First-principles data

r2SCAN run on HgBe3S3Se (R3m), -1% uniaxial strain along [11-20] finished: volume = 17.5 Å³/atom
PBEsol run on SiGe (Imm2, #44) finished: volume = 22.5 Å³/atom
r2SCAN run on Mg₂ZrO₄ (Imma, #74) finished: lowest optical-branch frequency at the BZ center (negative for an imaginary mode) = 96.18 1/cm, mean phonon thermal conductivity κph at a temperature of 300 K = 14.99 W/mK, Tr(κL)/3 at room temperature with zero isotopic mass variance = 15.34 W/mK
r2SCAN run on MoWSe₆ (P4/n, #85) finished: effective mass of electrons = 0.92 mₑ
PBEsol run on NaIn₂I₃ (Immm, #71) finished: effective mass of electrons = 0.34 mₑ
PET-OMAD-S (machine-learned potential) run on Co2N (Pnnm), +0.8% biaxial strain in the (001) plane finished: volume = 8.9 Å³/atom; vs observed: unstrained Co2N (Pnnm): volume = 9.52 Å³/atom (diffraction)
TM run on HfTi2Ir9 (P-3m1) finished: ΔEf = -0.73 eV/atom
r²SCAN+rVV10 run on BaSrGe4As4 (P2/m) finished: lowest optical-branch frequency at the BZ center (negative for an imaginary mode) = 60.44 1/cm